First-principles data

According to DFT (PBEsol), C2Mo2NbTa (P3m1, no. 156) has a B0 of 268 GPa.

According to DFT (PBEsol), As2O8SrZr (C2/m, no. 12) has a volume of 15.0 Å³ per atom.

At the r2SCAN meta-GGA level, N2YZr (P4/mmm, no. 123) shows a phonon-limited basal-plane resistivity at 300 K of 19.55 micro-ohm cm, a phonon-limited resistivity along the c axis at 300 K of 17.38 micro-ohm cm, an electron-phonon coupling constant λ of 0.580 and an electron mean free path at 300 K of 6.833 nm.

According to MEAM (force field), B1 columbium carbide (+3.6% shear deformation between [110] and [001]) has an energy difference ΔE with respect to the unstrained lattice of 8.249 meV atom⁻¹ and a σ_shear of 6.154 GPa.

According to DFT-LDA, Hf2MoAu (Fm-3m) has an average DOS within approximately ±0.2 eV of the Fermi level of 0.733 states/eV per atom and an average Fermi velocity of 4.461 10⁵ m/s.

According to TASK, AlBGaInP4 (I-4, no. 82) has a theoretical electronic band gap of 1.78 eV.

At the HSE06+D3(BJ) level, S2V3 (I4/mmm, no. 139) (remark: doubtful: it relaxed to a cell whose proportions differ from the given one's by over 8%) shows a heat of formation of -0.94 eV per atom.

At the MS1 level, MoSi2V (Pmm2, no. 25) shows a volume of 13.8 Å³ per atom.

At the SCAN level, ZrTi3S8 (R-3m) (remark: doubtful: it includes the strain energy of another functional's geometry) shows a heat of formation of -1.60 eV per atom.

According to DFT-LDA, In2MgSr (Fm-3m, no. 225) has an aggregate compressional wave velocity VP of 3.316 km/s, a polycrystalline shear wave velocity of 1.639 km/s and a θD from the mean sound velocity of 185.9 K.

At the vdW-DF-cx level, Ag2CaLa (Fm-3m, no. 225) shows an average DOS within approximately ±0.2 eV of the Fermi level of 0.738 states/eV per atom and an average Fermi velocity of 4.335 10⁵ m/s.

According to DFT (PBEsol), FeAsO4 (I41md) has a wavenumber of the lowest-lying optical phonon at the Brillouin zone centre (negative if imaginary) of 127.4 cm^-1.

According to HSE06 hybrid DFT, HfS (P63mc) (remark: doubtful) has a theoretical Eg^dir of 0.415 eV.

According to DFT-LDA, CdCu2GeSe3Te (Cm, no. 8) has a volume of 23.5 Å³ per atom.

According to MS2, ZnTe (F-43m) has a theoretical electronic band gap of 1.61 eV. When it is measured, the band gap is 2.39 eV (2 K).

At the DFT (PBEsol) level, SrAl2P2 (P63/mmc) shows an elastic stiffness coefficient c44 of 41.22 GPa, a Poisson's ratio (Hill) of 0.232, an aggregate compressional wave velocity VP of 6.481 km/s, a polycrystalline shear wave velocity of 3.829 km/s and a θD from the mean sound velocity of 448.1 K.